{"compound": "orthorhombic SbGa2NAs2", "space_group": "Imm2", "method": "DFT-PBEsol", "V/N [Å^3/atom]": 20.6}
{"compound": "tetragonal EuCu4P3", "space_group": "P4/mmm", "method": "DFT-r2SCAN", "bulk modulus [GPa]": 111}
{"compound": "tetragonal Ta5Mn4Fe", "space_group": "P4/mmm", "system": "at a pressure of 16 GPa", "method": "DFT-r2SCAN", "total magnetic moment per atom [μ_B/atom]": 0.06}
{"compound": "monoclinic In2STe2", "space_group": "P2/m", "method": "BEEF-vdW", "V/N [Å^3/atom]": 30.9}
{"compound": "cubic CmO2", "space_group": "Fm-3m", "method": "DFT-r2SCAN", "maximum local spin moment [Bohr magnetons]": 5.960}
{"compound": "orthorhombic TiCoNiCu", "space_group": "Pmmm", "method": "PBEsol+SOC", "density of electronic states g(E) within roughly 0.2 eV on either side of the Fermi level [states/eV per atom]": 0.252}
{"compound": "trigonal Hg3Zn3SSe5", "space_group": "P3m1", "system": "biaxial ε_∥ = +3.6%, (0001) plane", "method": "GAM", "V/N [Å^3/atom]": 29.5}
{"compound": "Sn2SiSSe5", "space_group": "P3m1", "system": "on the lattice of Sn2GeSSe5", "method": "DFT (LDA)", "remark": "doubtful: the gap is so narrow that the bands may be crossed or inverted", "calculated band gap [eV]": 0.09}
{"compound": "4Ha-NbSe2", "method": "MACE-MPA-0 (machine-learned potential)", "remark": "doubtful: it includes the strain energy of another functional's geometry", "E_f [eV/atom]": -0.86}
{"compound": "rhombohedral KNaSr2Cl6", "space_group": "R3", "method": "DFT-HSE06", "calculated minimum direct energy gap [eV]": 6.668}
{"compound": "rhombohedral VPt2S6", "space_group": "R-3", "system": "ferromagnetic (0001) planes stacked antiferromagnetically", "method": "DFT (LDA)", "remark": "doubtful: it includes the strain energy of another functional's geometry", "energy relative to the solution obtained from ferromagnetic initial spins [meV per V atom]": 20.21}
{"compound": "tetragonal LiZn2GaS4", "space_group": "I-42m", "method": "DFT-PBEsol", "V/N [Å^3/atom]": 19.3}
{"compound": "cubic WIrCoCu", "space_group": "F-43m", "method": "DFT-r2SCAN", "V/N [Å^3/atom]": 13.3}
{"compound": "rhombohedral WTe3Se8", "space_group": "R-3m", "method": "r2SCAN+rVV10", "lattice constant a [Å]": 7.897, "c [Å]": 18.17, "density ρ [g/cm³]": 6.085, "average nearest-neighbour interatomic distance [Å]": 2.647}
{"compound": "tetragonal ZnSnSb2", "space_group": "I-42d", "system": "biaxial ε_∥ = -2%, (110) plane", "method": "DFT-HSE06", "calculated minimum direct energy gap [eV]": 0.518, "strain energy [meV atom⁻¹]": 8.009, "mean in-plane stress (negative in compression) [GPa]": -2.060, "expt.": "unstrained ZnSnSb2 (chalcopyrite, I-42d): band gap = 0.4 eV"}
{"compound": "trigonal Mo2W2S5Te3", "space_group": "P3m1", "method": "HSE06+D3(BJ)", "remark": "doubtful", "conduction-band effective mass [mₑ]": 0.64}
{"compound": "orthorhombic MoPd3Rh5", "space_group": "Imm2", "method": "DFT-PBEsol", "calculated band gap [eV]": 0.00}
{"compound": "orthorhombic TaAl2", "space_group": "Fddd", "method": "OFR2", "density of electronic states g(E) within roughly 0.2 eV on either side of the Fermi level [states/eV per atom]": 0.961}
{"compound": "rhombohedral IrCu5", "space_group": "R32", "system": "biaxial ε_∥ = -2.25%, (10-10) plane", "method": "r2SCAN+SOC", "V/N [Å^3/atom]": 11.9}
{"compound": "tetragonal LaNd2SnO", "space_group": "P4/mmm", "system": "biaxial ε_∥ = +1%, (001) plane", "method": "DFT-PBEsol", "calculated band gap [eV]": 0.00}
{"compound": "orthorhombic CuAg5", "space_group": "Cmmm", "system": "biaxial ε_∥ = -3%, (001) plane", "method": "DFT-r2SCAN", "strain energy [meV atom⁻¹]": 9.969, "mean in-plane stress (negative in compression) [GPa]": -3.557}
{"compound": "monoclinic K4InBrCl4", "space_group": "Cm", "system": "(001) in-plane biaxial strain of +2.4%, no out-of-plane cell relaxation", "method": "SOGGA", "remark": "doubtful", "conduction-band effective mass [mₑ]": 0.68}
{"compound": "double perovskite Ca3WO6", "method": "LC-ωPBE", "calculated band gap [eV]": 10.26, "expt.": "band gap = 3.6 eV (powder, diffuse reflectance)"}
{"compound": "TlTiSe2", "space_group": "C2/c", "method": "DFT-r2SCAN", "V/N [Å^3/atom]": 30.1}
{"compound": "tetragonal Sr4ZnCdSn4O2S12", "space_group": "P-4", "method": "DFT-r2SCAN", "V/N [Å^3/atom]": 25.6}
{"compound": "tetragonal AgIn", "space_group": "P4mm", "system": "input structure: Cmm2, No. 35", "method": "DFT-r2SCAN", "V/N [Å^3/atom]": 20.9}
{"compound": "CsKLaBiS4", "space_group": "P2/m", "system": "on the lattice of CsKLaBiSe4", "method": "DFT-PBEsol", "remark": "doubtful", "reciprocal of the direction-averaged inverse hole effective mass [mₑ]": 0.861}
{"compound": "HfMn2As2", "space_group": "I4/mmm", "system": "-1% biaxial strain in the (110) plane", "method": "DFT-HSE06", "density of electronic states g(E) within roughly 0.2 eV on either side of the Fermi level [states/eV per atom]": 0.430, "strain energy [meV atom⁻¹]": 2.684, "mean in-plane stress (negative in compression) [GPa]": -2.985}
{"compound": "rhombohedral Ga2S2Te", "space_group": "R-3m", "method": "r2SCAN+D4", "density of electronic states g(E) within roughly 0.2 eV on either side of the Fermi level [states/eV per atom]": 0.216}
{"compound": "Cs2SnCl2At2", "space_group": "I4/mmm", "method": "DFT-r2SCAN", "bulk modulus [GPa]": 15}
{"compound": "rhombohedral Bi2Sn3P6", "space_group": "R3m", "method": "vdW-DF-cx", "density of electronic states g(E) within roughly 0.4 eV on either side of the Fermi level [states/eV per atom]": 0.269}
{"compound": "BeCaO2", "space_group": "I-42d", "system": "+1% biaxial strain in the (001) plane", "method": "DFT-HSE06", "lattice constant a [Å]": 5.063, "c [Å]": 6.372, "density ρ [g/cm³]": 3.297, "average nearest-neighbour interatomic distance [Å]": 1.837, "shortest Be–neighbor distance in the first coordination shell [Å]": 1.674, "longest center-to-vertex distance in the Be coordination polyhedron [Å]": 1.674}